Calculated properties

At the DFT (PBEsol) level, InGaO3 (space group R3c) (+2% biaxial strain in the (10-10) plane) shows a volume of 11.3 Å³ per atom. As measured, unstrained InGaO3 (P63/mmc) has a volume of 11.42 Å³/atom (diffraction). According to PET-OMat-S (machine-learned potential), hcp Zn (+1% uniaxial strain along [0001]) (remark: without LO-TO splitting) has a highest zone-center phonon frequency of 164 cm⁻¹. Measurements on unstrained Zn (hcp, P63/mmc) find a highest zone-centre phonon of 4.57 THz, or 152 cm⁻¹ (80 K, Γ3+ mode). According to DFT (PBEsol), TaPbSe2 (space group P-6m2) (-2% uniaxial strain along [11-20]) has a computed band gap of 0.00 eV. In the lab, unstrained TaPbSe2 (P-6m2) shows a band gap of 0 eV (a metal, no gap). According to r2SCAN meta-GGA, NaSr2SiI (space group P4mm) (+2% uniaxial strain along [001]) has an energy relative to the unstrained cell of 0.970 meV/atom and a uniaxial stress, positive in tension of 0.465 GPa. At the PET-OMat-S (machine-learned potential) level, AgTl (space group P4/mmm) (on the lattice of AgCd) (remark: doubtful: it relaxed to a cell whose proportions differ from the given one's by over 8%) shows an elastic constant C44 of 12.61 GPa, a Poisson's ratio (Hill average) of 0.422, a longitudinal speed of sound in a polycrystal of 3.117 km/s, a transverse speed of sound in a polycrystal of 1.146 km/s and an elastic Debye temperature of 144.0 K. According to r2SCAN meta-GGA, TlScS2 (space group P6_3/mmc) (remark: doubtful: it includes the strain energy of another functional's geometry) has a formation energy of -1.59 eV per atom. According to EAM (force field), Fe4Co3Pt (space group P4/mmm) (-2% biaxial strain in the (100) plane) has a volume of 11.3 Å³ per atom. According to DFT-LDA, RhCo (space group Pm-3m) (remark: not the ground state) has a volume of 11.9 Å³ per atom. According to DFT (PBE), In5P3As2 (space group I-4m2) has a formation energy of -0.23 eV per atom. At the DFT (PBEsol) level, Ba2FeNbO6 (space group Amm2) (spins alternating (001) planes) shows a largest spin moment on one atom of 3.772 μB. According to rev-vdW-DF2, BaMnAsCl (space group Cm) (remark: doubtful) has a hole mass (harmonic mean over directions) of 1.073 m_e. According to PET-OMat-S (machine-learned potential), NiCd4 (space group Im-3m) has a shear modulus (Hill average) of 26.43 GPa, a Young's modulus (Hill average) of 67.98 GPa, an elastic constant C11 of 89.40 GPa, an elastic constant C12 of 34.65 GPa, an elastic constant C44 of 25.82 GPa and a Poisson's ratio (Hill average) of 0.286. At the PET-OMat-S (machine-learned potential) level, TaSi4C5 (space group P3m1) shows a volume of 11.2 Å³ per atom. According to PBE+SOC, CoNiSe2 (space group P-3m1) has a density of states within about 0.2 eV of the Fermi level of 0.843 states/eV per atom and a mean Fermi velocity of 3.260 10⁵ m/s. According to DFT (PBE), Ta2MoOs (space group Fm-3m) (+1.5% biaxial strain in the (001) plane) has a density of 16.02 g/cm³, a mean distance to the nearest neighbour of 2.794 Å, a shortest distance from Mo to its first shell of neighbours of 2.794 Å, a longest distance from Mo to its first shell of neighbours of 2.794 Å and a strain normal to the (001) plane of -0.875 %. According to MACE-MPA-0 (machine-learned potential), Ruddlesden–Popper Sr3Ru2O7 (space group I4/mmm) has a volume of 13.5 Å³ per atom. Experiment gives it a volume of 12.96 Å³/atom (diffraction). At the DFT (PBE) level, MnFePtNi (space group Pmmm) (remark: not the ground state) shows a density of states within about 0.2 eV of the Fermi level of 1.094 states/eV per atom, a mean Fermi velocity of 2.995 10⁵ m/s, a spin polarisation near the Fermi level of 28.28 % and a largest spin moment on one atom of 2.654 μB. At the HSE06 hybrid DFT level, Li3Co2NiO6 (space group C2/m) (+1.6% biaxial strain in the (001) plane) shows a net magnetic moment of 0.08 μB per atom. According to DFT (PBE), Pb3Sn2Se2Te3 (space group I4mm) has a formation energy of -0.40 eV per atom. According to SCAN, H2NiO2 (space group P3m1) (remark: not the ground state) has a net magnetic moment of 0.40 μB per atom. At the PBE+D3 level, orthorhombic ZnSiN2 (space group Pna21) (remark: doubtful: it includes the strain energy of another functional's geometry) shows a formation energy of -0.90 eV per atom. According to revPBE, SnGe2C3 (space group Cm) (remark: doubtful) has a mean electron effective mass of 0.32 electron masses. According to HSE06@PBE, GeSi2O6 (space group C222) (-0.5% biaxial strain in the (001) plane) has a computed band gap of 6.41 eV. At the PET-OMat-S (machine-learned potential) level, PtPdGa2 (space group P4/mmm) (remark: without LO-TO splitting) shows a highest zone-center phonon frequency of 184 cm⁻¹.